According to PBE0, SrSeO4 (P21/c) has a ΔE_f of -1.75 eV per atom. In experiments on it, the formation enthalpy is -1156 kJ/mol (monoclinic). According to r2SCAN+rVV10, corrected for spin-orbit coupling, cubic O2Th has a ΔE_f of -4.25 eV per atom. When it is measured, the formation enthalpy is -1227 kJ/mol (298.15 K, quoted from Huber et al.). At the SCAN level, B11 TiAu (P4/nmm) shows a ΔE_f of -0.62 eV per atom. According to HSE06+D3, H3O4P (P21/c, #14) has a ΔE_f of -1.62 eV per atom. Experimentally, it has a formation enthalpy of -1279 kJ/mol (298.15 K). At the PBEsol level, fluorite O2Tb (Fm-3m, #225) (4f in valence) shows a ΔE_f of -3.20 eV per atom. When O2Tb (Fm-3m) is measured, the formation enthalpy is -971.4 kJ/mol (powder, solution calorimetry on a series of terbium oxides). At the r2SCAN level, Cl4OW (I4, #79) shows a ΔE_f of -1.39 eV per atom. In experiments on it, the formation enthalpy is -671.1 kJ/mol, or -1.159 eV/atom (tetragonal, 298 K). According to r2SCAN0, the gallium tin selenide Ga4SnSe7 (Pc, #7) has a ΔE_f of -0.74 eV per atom. At the LDA level, the cobalt tantalum oxide CoTa2O6 (P42/mnm, #136) shows a ΔE_f of -2.63 eV per atom. At the HSE06 level, B3CsO5 (P212121, #19) shows a ΔE_f of -2.52 eV per atom. According to HSE06+D3, rock-salt BrLi (Fm-3m, #225) has a ΔE_f of -1.74 eV per atom. Measurements on it find a formation enthalpy of -83.9 kcal/mol (NaCl type, 298 K). According to r2SCAN0, WTe2 (Pmn21) has a ΔE_f of -0.16 eV per atom. As measured, it has a formation enthalpy of -38 kJ/mol, or -0.131 eV/atom (single crystal, 298.15 K, fluorine combustion calorimetry). According to HSE06+D3, rock-salt EuTe (Fm-3m, #225) has a ΔE_f of -1.99 eV per atom. As measured, EuTe (Fm-3m) has a formation enthalpy of -389.9 kJ/mol (rock-salt, 298 K). According to HSEsol, the yttrium telluride YTe3 (Cmcm, #63) has a ΔE_f of -1.09 eV per atom. At the rVV10 level, Ag5S4Sb (Cmc21, #36) shows a ΔE_f of -0.12 eV per atom. At the r2SCAN+D3 level, KS8Sb5 (Pc, #7) shows a ΔE_f of -0.49 eV per atom. According to PBE, TmAu2 intermetallic (I4/mmm, #139) has a ΔE_f of -0.90 eV per atom. At the vdW-DF-cx level, the cesium copper niobium selenide Cs2CuNbSe4 (Fddd, #70) shows a ΔE_f of -0.98 eV per atom. At the optB86b-vdW level, cubic Hf3N4 (I-43d, #220) shows a ΔE_f of -1.79 eV per atom. At the PBE0 level, the strontium gallium oxide SrGa2O4 (P21/c, #14) shows a ΔE_f of -2.35 eV per atom. According to RPBE, Ruddlesden–Popper O7Sr3Ti2 (I4/mmm, #139) has a ΔE_f of -2.90 eV per atom. At the BLYP level, Th2S3 (Pnma) shows a ΔE_f of -2.00 eV per atom. In the lab, it shows a formation enthalpy of -1082.7 kJ/mol (298 K). According to LDA, hexagonal ReB2 (P63/mmc) has a ΔE_f of -0.46 eV per atom. According to BEEF-vdW, HgCr2Se4 (Fd-3m) has a ΔE_f of -0.44 eV per atom. According to BLYP, Cs2AgBiCl6 double perovskite (Fm-3m) has a ΔE_f of -1.41 eV per atom.